Task: estimate the MACE-MPA-0 (machine-learned potential) result for rhombohedral TiTaC2 in #166.
Answer: volume per atom 10.7 Å^3/atom

Task: estimate the PET-OMAD-S (machine-learned potential) result for silicon-XII (at a pressure of 7.5 GPa).
Answer: volume per atom 16.3 Å^3/atom
Experiment gives Si (Fd-3m) at ambient pressure a volume of 20.02 Å³/atom (diffraction).